| Crystal | Space group | Case | Functional | Remark | Result | experimental value |
|---|---|---|---|---|---|---|
| Cs3AuGe4 | Pmmn | -1.5% uniaxial strain along [010] | DFT-r2SCAN | - | effective mass of electrons 0.68 m_0 | - |
| ZrTiVN₃ | P3m1 | +0.8% biaxial strain in the (0001) plane | revTPSS | - | average volume per atom 10.1 A^3/atom | - |
| AuInGeSe₂S₂ | C2 | - | DFT-HSE06 | - | effective mass of electrons 0.17 m_0 | - |
| SnGePb₁₀ | P3m1 | - | sX-LDA | - | calculated band-gap energy 0.00 eV | - |
| IrB | Cmcm | -1.5% biaxial strain in the (010) plane | DFT-PBEsol | - | mean density of states in a window of roughly ±0.2 eV centred on E_F 0.123 states/eV per atom; strain energy 9.848 meV atom⁻¹; ⟨σ_∥⟩ (tension positive) -9.320 GPa | - |
| NbHf₂SiC₄ | P3m1 | - | DFT-PBEsol | - | heat of formation -0.06 eV/atom | - |
| MgGaAlS3Se | Cm | - | SOGGA | - | average volume per atom 22.1 A^3/atom | - |
| In₂Ga₂P₃Sb | Cm | +1.5% biaxial strain in the (010) plane | GFN1-xTB (tight binding) | - | average volume per atom 25.7 A^3/atom | - |
| HfTiRuNi | P4mm | - | DFT-HSE06 | - | calculated band-gap energy 0.00 eV | - |
| Ti4NiGaN2 | P-6m2 | - | DFT-r2SCAN | - | heat of formation -1.21 eV/atom | - |
| Ag₂IrBr₆ | R3̄ | - | HSE06+D3(BJ) | - | mean density of states in a window of roughly ±0.2 eV centred on E_F 0.730 states/eV per atom | - |
| YSc2Al2N5 | R3m | -1% biaxial strain in the (0001) plane | DFT-PBEsol | doubtful: the gap is so narrow that the bands may be crossed or inverted | calculated band-gap energy 0.07 eV | - |
| Ti3Zn | I4/mmm | - | DFT-r2SCAN | - | average volume per atom 16.1 A^3/atom | - |
| Ga2SSe2 | R3m | - | r2SCAN-L | doubtful: it includes the strain energy of another functional's geometry | heat of formation -0.52 eV/atom | - |
| Cs₂LiTiCl₆ | P3̄m1 | - | DFT-PBEsol | - | net magnetization 0.10 μB per atom | - |
| D019 Mn₃Sn | - | - | DFT-PBEsol | - | stiffness matrix element C13 97.17 GPa; stiffness matrix element C33 347.3 GPa; stiffness matrix element C44 66.00 GPa; largest atomic spin magnetic moment 1.659 μ_B; Poisson's ratio from the Hill-averaged bulk and shear moduli 0.304; isotropic aggregate V_P 5.571 km s⁻¹ | C13 18.1 GPa (hexagonal kagome, antiferromagnetic, single crystal, 300 K, resonant ultrasound spectroscopy), C33 165.3 GPa (hexagonal kagome, antiferromagnetic, single crystal, 300 K, resonant ultrasound spectroscopy), C44 52 GPa (hexagonal kagome, antiferromagnetic, single crystal, 300 K, resonant ultrasound spectroscopy), ordered moment 3 μB (hexagonal, AB-stacked breathing kagome, for Mn, neutron diffraction) |
| L12 TiCo₃ | - | +1.5% uniaxial strain along [111] | TASK | doubtful | net magnetization 0.70 μB per atom | - |
| Ir₂PdSi₂ | P4/mbm | - | DFT-PBEsol | - | mean density of states in a window of roughly ±0.2 eV centred on E_F 0.335 states/eV per atom | - |
| Cs₂TlAlCl₆ | Fm3̄m | -0.75% biaxial strain in the (111) plane | DFT-PBEsol | - | hole effective mass m_h* harmonically averaged over directions 1.168 m_0; strain energy 0.274 meV atom⁻¹; ⟨σ_∥⟩ (tension positive) -0.155 GPa | - |
| LaAuZn | Pnma | - | DFT-PBEsol | - | mean density of states in a window of roughly ±0.4 eV centred on E_F 0.683 states/eV per atom; polycrystalline shear modulus in the Voigt-Reuss-Hill approximation 25.76 GPa; Young's modulus (Voigt–Reuss–Hill average) 69.82 GPa; maximum zone-centre phonon frequency ω_max of the modelled cell 176.3 cm^-1; Poisson's ratio from the Hill-averaged bulk and shear moduli 0.355; isotropic aggregate V_P 3.360 km s⁻¹ | - |
| CdBe2HgSe4 | I-42m | - | DFT (LDA) | doubtful: the result may owe much to the strain of another method's geometry | calculated band-gap energy 0.88 eV | - |
| ZrPdAuTl | F-43m | - | DFT-r2SCAN | - | crystallographic density D_x 13.05 g/cm³; mean nearest-neighbour distance 2.915 Å; unit-cell parameter a 6.731 Å; Tl-site bond length averaged over the 8 nearest neighbours 2.915 Å | - |
| SrCaHf₂O₆ | P4/mmm | - | SevenNet-0 (machine-learned potential) | - | stiffness matrix element C44 67.68 GPa; Poisson's ratio from the Hill-averaged bulk and shear moduli 0.272; isotropic aggregate V_P 6.464 km s⁻¹; speed of sound (shear waves, polycrystal) 3.620 km s⁻¹; Debye characteristic temperature from elastic data 497.5 K | - |
| Co3Pd | Pmmn | - | DFT-HSE06 | - | average volume per atom 13.1 A^3/atom | - |